DFT results

Sc2Ge2Te5 (space group Cm, #8)
functional: DFT-r2SCAN
mean atomic volume: 29.4 Å³/atom

BaSi2 (space group P4332)
functional: PET-OMAD-S (machine-learned potential)
mean atomic volume: 24.8 Å³/atom
expt.: BaSi2 (P-3m1): volume 25.20 Å³/atom (diffraction)

Ba3NiRu2Ir3Sb6 (space group F222, #22)
functional: PET-OMat-S (machine-learned potential)
mean atomic volume: 25.2 Å³/atom

nickel aluminum selenide Ni5AlSe2 (space group I4/mmm, #139)
functional: rVV10
mean atomic volume: 15.0 Å³/atom

Pt8Sb (space group C2/m)
functional: DFT-HSE06
mean atomic volume: 15.6 Å³/atom

Ba2Cu2Cr2TeS5 (space group Pm, #6)
functional: DFT-PBEsol
mean atomic volume: 21.0 Å³/atom

Al3In3PAs5 (space group P1, #1)
functional: DFT-PBEsol
mean atomic volume: 24.9 Å³/atom

Mn2Rh2CoIrSi2 (space group P-4m2)
functional: PET-OMat-S (machine-learned potential)
mean atomic volume: 12.9 Å³/atom

intermetallic SrYAgIn (space group I-4m2, #119)
functional: PET-OMAD-S (machine-learned potential)
mean atomic volume: 26.9 Å³/atom

TiIr4Al5 (space group P4/mmm)
functional: DFT-PBEsol
mean atomic volume: 13.9 Å³/atom

intermetallic AgAu5 (space group P-1, #2)
functional: DFT-r2SCAN
mean atomic volume: 17.5 Å³/atom

zinc bismuth oxide ZnBi2O6 (space group P-31m, #162)
functional: DFT-PBEsol
mean atomic volume: 12.8 Å³/atom

BP (space group Fmm2)
functional: r2SCAN+rVV10
mean atomic volume: 16.7 Å³/atom
expt.: BP (F-43m): volume 11.77 Å³/atom (diffraction)

MgGaAlSe2TeS (space group P1)
functional: DFT (LDA)
mean atomic volume: 24.9 Å³/atom

barium copper sulfide BaCuS2 (space group P4/mmm, #123)
functional: DFT-HSE06
mean atomic volume: 24.2 Å³/atom

magnesium titanium oxide MgTiO3 (space group P-1, #2)
functional: DFT-r2SCAN
mean atomic volume: 14.2 Å³/atom
expt.: MgTiO3 (R-3): volume 10.25 Å³/atom (diffraction)

ytterbium fluoride YbF3 (space group Pnma, #62)
functional: DFT-PBEsol
mean atomic volume: 11.9 Å³/atom
expt.: volume 11.68 Å³/atom (diffraction)

platinum silver boride Pt2AgB (space group P21/m, #11)
functional: DFT-r2SCAN
mean atomic volume: 13.9 Å³/atom

Ni4Cu2Ag2InSn3 (space group Imm2, #44)
functional: MACE-MPA-0 (machine-learned potential)
mean atomic volume: 17.9 Å³/atom

ordered Zr0.6Ti0.4O (space group C2/m, #12)
functional: DFT-r2SCAN
mean atomic volume: 12.6 Å³/atom

MgHg3STe3 (space group Cm, #8)
functional: DFT-r2SCAN
mean atomic volume: 32.3 Å³/atom

intermetallic Ta3W2Mo (space group Cmmm, #65)
functional: r2SCAN+SOC
mean atomic volume: 16.7 Å³/atom

InAl2BP4 (space group Amm2, #38)
functional: SevenNet-l3i5 (machine-learned potential)
mean atomic volume: 19.2 Å³/atom

Ni3GeSe4 (space group Amm2, #38)
functional: DFT-PBEsol
mean atomic volume: 19.4 Å³/atom